DFT results

compound	symmetry	system	experimental value	functional	remark	result
Ag2 Ga2 Mg1 Y2	P-1	P-1 order	-	PET-OMat-S (machine-learned potential)	-	volume 21.3 Å³ per atom
CSe2	P42/mnm	-	-	HSE06+D3	-	lattice constant a 5.822 Å; lattice constant c 6.318 Å; density 2.636 g/cm³; mean distance to the nearest neighbour 1.686 Å; shortest distance from C to its first shell of neighbours 1.686 Å; longest distance from C to its first shell of neighbours 1.686 Å
Al4 Cu1 Gd1 Ge2	R-3m	on the lattice of GdAuAl4Ge2	-	DFT-PBEsol	-	net magnetic moment 0.88 μB per atom
C3 Hf3 Mo1 N1	Amm2	-	-	DFT-r2SCAN	-	formation energy -1.11 eV per atom
ordered GeSe0.5Te0.5	Pmn2_1	-	-	r2SCAN+rVV10	-	hole mass (harmonic mean over directions) 0.213 m_e
Al4 Sc1 Ta2	I4/mmm	on the lattice of ScTa2Ga4	-	DFT-PBEsol	-	density of states within about 0.2 eV of the Fermi level 0.393 states/eV per atom
MnGeO2	Cmc21	+2% biaxial strain in the (010) plane, other dimensions held	-	r2SCAN+rVV10	doubtful	hole mass (harmonic mean over directions) 1.629 m_e
Ga5P3As2	C2	+1.12% shear strain between [010] and [001]	-	PET-OMat-S (machine-learned potential)	-	energy relative to the unstrained cell 0.438 meV/atom; shear stress 0.604 GPa
Cr1 Sb2 Ti6	Amm2	+2% uniaxial strain along [001]	-	MACE-MPA-0 (machine-learned potential)	doubtful: it relaxed to a cell whose proportions differ from the given one's by over 8%	energy relative to the unstrained cell 2.032 meV/atom; uniaxial stress, positive in tension 1.857 GPa
Fe7 Sc1 Zr1	Cm	-	-	MACE-MPA-0 (machine-learned potential)	-	lowest optical phonon at the zone centre (negative if imaginary) 107.5 cm⁻¹
Al1 Au2 Ba1 Sn1	P4/nmm	at 0.5 GPa	-	DFT-PBEsol	-	density of states within about 0.2 eV of the Fermi level 0.563 states/eV per atom
L12 niobium trialuminide	-	-	NbAl3 (I4/mmm): formation enthalpy -28.4 kcal/mol (298 K)	RPA@r2SCAN	-	formation energy -0.28 eV per atom
stannite-type copper cobalt tin sulphide	-	-	volume 19.63 Å³/atom (diffraction)	DFT-PBEsol	not the ground state	volume 18.7 Å³ per atom
In1 La6 Pb2	P-62m	-	-	DFT-r2SCAN	-	density of states within about 0.2 eV of the Fermi level 1.341 states/eV per atom
Sn1 Te10 Zr1	Amm2	at 6 GPa	-	r2SCAN+rVV10	-	longest distance from Te to its first shell of neighbours 3.942 Å; change in volume -16.40 %
In2 Pd3 Sn3	R-3m	-	-	DFT-PBEsol	-	density of states within about 0.2 eV of the Fermi level 0.363 states/eV per atom